[r²SCAN] Na2IrF6 (P-31m): atomic volume = 13.2 Å³/atom
[rVV10] Bi₂Sb₂Te₃ (No. 166): atomic volume = 35.0 Å³/atom
[optB88-vdW] Sc₃Cu (No. 221): atomic volume = 20.0 Å³/atom
[HSE06+D3] C6H14S5 (C2), at 3 GPa: atomic volume = 9.8 Å³/atom
[HSE] Co₂CuAl₃ (No. 123): atomic volume = 11.8 Å³/atom
[SCAN] NbIr (P4/mmm): atomic volume = 15.5 Å³/atom [lab value: volume 15.65 Å³/atom (diffraction)]
[SG4] AgZnNbO₄ (No. 82), -0.75% isotropic strain within the (001) plane: atomic volume = 16.2 Å³/atom
[GFN1-xTB (tight binding)] BiTe (P4/mmm): atomic volume = 30.0 Å³/atom [lab value: BiTe (P-3m1): volume 33.89 Å³/atom (diffraction)]
[r2SCAN+D3(BJ)] CClN (No. 59), at p = 1.5 GPa: atomic volume = 17.4 Å³/atom [lab value: CClN (Pmmn) at ambient pressure: volume 21.63 Å³/atom (diffraction)]
[PET-OMat-S (machine-learned potential)] Ru₅CoNi₂ (No. 139), at p = 16 GPa: atomic volume = 12.1 Å³/atom
[r²SCAN] Ni₂AgCu₆Sn₃ (No. 44), at p = 5 GPa: atomic volume = 13.7 Å³/atom
[SevenNet-l3i5 (machine-learned potential)] IrPt₂CoAl₄ (No. 65): atomic volume = 13.8 Å³/atom
[DFT-LDA] KIn3As2Se2 (P-4m2): atomic volume = 30.7 Å³/atom
[GGA-PBEsol] Pb₇S₅Se₂ (No. 12), +1.5% isotropic strain within the (001) plane: atomic volume = 26.9 Å³/atom
[DFT-LDA] IF5 (Cmc21): atomic volume = 14.0 Å³/atom [lab value: IF5 (C2/c): volume 15.91 Å³/atom (diffraction)]
[HSE] PtAuBi2 (P-3m1): atomic volume = 24.3 Å³/atom
[r²SCAN] In₂Ga₂N₃As (No. 160): atomic volume = 16.1 Å³/atom
[GGA-PBEsol] LiAuCl₂ (No. 166): atomic volume = 20.8 Å³/atom
[r2SCAN+SOC] NbMoAl₆ (No. 123): atomic volume = 15.3 Å³/atom
[rigid-ion Morse (force field)] barium dititanate (BaTi₂O₅) (No. 12), at p = 4 GPa: atomic volume = 13.1 Å³/atom [lab value: BaTi2O5 (C2/m) at ambient pressure: volume 12.68 Å³/atom (diffraction)]
[r²SCAN] Ti₄V₂Ge₅ (No. 72): atomic volume = 15.1 Å³/atom
[r²SCAN] FeCoPb (No. 194): atomic volume = 15.6 Å³/atom
[HSE] TaRu4Au (F-43m): atomic volume = 15.1 Å³/atom
[WC] GaIn₃N₃As (No. 156): atomic volume = 17.4 Å³/atom